In the lab, Zn0.8Mg0.2O (alloy, wurtzite, P63mc) shows an optical gap of 3.75 eV (film, 300 K, nominal composition, Mg fraction 0.1725 by EDX, Tauc plot of absorption). PBEsol gives the (010) surface of MgZn4O5 [Immm] (4.3 Å film) a calculated E$_{g}$ of 1.18 eV. HSE06 predicts that a (100) slab of BaSe$_{4}$TiZn (about 12 Å thick (on the ordered crystal's own axes), with Te for the outermost Se) has a calculated E$_{g}$ of 2.27 eV. HISS predicts that WCo2 [Fd-3m] has a calculated E$_{g}$ of 0.00 eV. HISS predicts that rhombohedral Hf$_{2}$NiPdSi$_{2}$ [R3m] has a calculated E$_{g}$ of 0.76 eV. r²SCAN gives Sc2AuAg3 [P4mm] a calculated E$_{g}$ of 0.00 eV. HSE06 gives AlVO3 [C2/m] a calculated E$_{g}$ of 2.35 eV. r²SCAN predicts that a monoclinic FePTe(001) slab [P2$_{1}$/c] (11.0 Å film) has a calculated E$_{g}$ of 0.00 eV. HSE06 gives a (110) film of Y4AgAl3 (about 10 Å thick, with In for the outermost Al) a calculated E$_{g}$ of 0.00 eV. r2SCAN+D4 gives a monoclinic AsGa$_{4}$N$_{2}$P(010) slab [Cm] (5.3 Å film) a calculated E$_{g}$ of 1.08 eV. HSE06 gives a (100) slab of AgBaCuSb$_{2}$ (about 7 Å thick (on the ordered crystal's own axes), with Au for the outermost Cu) a calculated E$_{g}$ of 0.00 eV. HSE06 gives a (0001) slab of Sc$_{3}$Zr (about 8 Å thick, with Hf for the outermost Sc) a calculated E$_{g}$ of 0.00 eV. HSE06 gives the TaNbMoP3(010) surface [Cm] (8.2 Å film) a calculated E$_{g}$ of 0.00 eV. HSE06 predicts that a tetragonal ordered SrMg$_{0.8}$Zn$_{0.2}$(101) slab [P4/mmm] (15.9 Å film) has a calculated E$_{g}$ of 0.00 eV. HSE06 gives a monoclinic F$_{8}$Ga$_{2}$Ti(010) slab [C2/m] (6.9 Å film) a calculated E$_{g}$ of 4.57 eV. r²SCAN predicts that an orthorhombic Al$_{2}$Pt$_{3}$ZnZr$_{3}$(010) slab [Amm2] (6.1 Å film) has a calculated E$_{g}$ of 0.00 eV. PBEsol predicts that a hexagonal Al$_{3}$PtTi$_{2}$(10-10) slab [P6$_{3}$/mmc] (4.5 Å film) has a calculated E$_{g}$ of 0.00 eV. r²SCAN gives CaWO4 [I41/a] a calculated E$_{g}$ of 4.49 eV. HSE03+SOC gives an orthorhombic NbPt$_{2}$(100) slab [Immm] (7.0 Å film) a calculated E$_{g}$ of 0.00 eV. HSE06 predicts that a cubic AuSb(110) slab [Fm-3m] (6.0 Å film) has a calculated E$_{g}$ of 0.00 eV. Measurements on Mo0.6W0.4S2 (alloy, P63/mmc) find an optical gap of 1.83 eV (film, 5.2 nm, A exciton peak in optical transmission). vdW-DF-cx gives a sheet of W2Mo3S10 [Cm] (1 layer) a calculated E$_{g}$ of 1.68 eV. r2SCAN+rVV10 predicts that cubic CaCu$_{3}$O$_{12}$Si$_{4}$ [Im-3] has a calculated E$_{g}$ of 1.73 eV. HSE06+D3(BJ) gives monoclinic HfNbS$_{2}$Te$_{2}$ [P2/m] a calculated E$_{g}$ of 0.00 eV. HISS predicts that an orthorhombic CO$_{2}$Ti$_{6}$(001) slab [Pnnm] (13.3 Å film) has a calculated E$_{g}$ of 0.00 eV. M06 predicts that InGaAl4Sb6 [Cm] has a calculated E$_{g}$ of 1.65 eV. HSE06 predicts that LaAuSn [P63mc] has a calculated E$_{g}$ of 0.00 eV. r²SCAN predicts that a (100) slab of C$_{2}$NiSc (about 8 Å thick, with Fe for the outermost Ni) has a calculated E$_{g}$ of 0.00 eV. HSE06 gives a tetragonal CGeSi(110) slab [I4$_{1}$md] (7.1 Å film) a calculated E$_{g}$ of 0.90 eV. HISS+SOC gives a trigonal In$_{2}$Rh$_{2}$Sn(10-10) slab [P-3m1] (7.7 Å film) a calculated E$_{g}$ of 0.00 eV. HSE06 predicts that a rhombohedral AlCZr$_{2}$(11-20) slab [R-3m] (4.9 Å film) has a calculated E$_{g}$ of 0.00 eV. Experimentally, InNTi2 (Cr2AlC type, P63/mmc) has a band gap of 0 eV (a metal, no gap). r2SCAN+SOC gives rhombohedral InNTi$_{2}$ [R3m] a calculated E$_{g}$ of 0.00 eV. HSE06 predicts that the (100) surface of MgZn2WN4 [I-42m] (11.7 Å film) has a calculated E$_{g}$ of 1.25 eV. HSE06 gives tetragonal KLu$_{2}$OP$_{2}$Rb [I4mm] a calculated E$_{g}$ of 0.93 eV.